Calculated properties

When V2O5 (Pmmn) is measured, the volume is 12.91 Å³/atom (diffraction).
Task: estimate the r2SCAN meta-GGA result for beta-vanadium pentoxide.
Answer: volume 11.6 Å³ per atom

Task: estimate the r²SCAN+U result for Fe4V3O12 [No. 1].
Answer: volume 10.5 Å³ per atom

As measured, Rb2MnS2 (Ibam) has a volume of 29.44 Å³/atom (diffraction).
Task: estimate the r2SCAN meta-GGA result for Rb2MnS2 [No. 72].
Answer: volume 29.4 Å³ per atom

Measurements on Mn2P2O7 (C2/m) find a volume of 11.45 Å³/atom (diffraction).
Q: What does r²SCAN+U+rVV10 give for thortveitite-type Mn2P2O7 [C2/m]?
A: The volume is 11.4 Å³ per atom.

Task: estimate the r2SCAN meta-GGA result for W2MoIr6Zn [No. 6] (non-spin-polarized).
Answer: volume 14.5 Å³ per atom

Task: estimate the r²SCAN+U result for Mn2WMoO6 [No. 1].
Answer: volume 11.8 Å³ per atom

Task: estimate the r²SCAN+U result for KBaTiOsO6 [P4/nmm].
Answer: volume 12.5 Å³ per atom

Q: What does r²SCAN+U give for La2MnVO6 [No. 14]?
A: The volume is 12.5 Å³ per atom.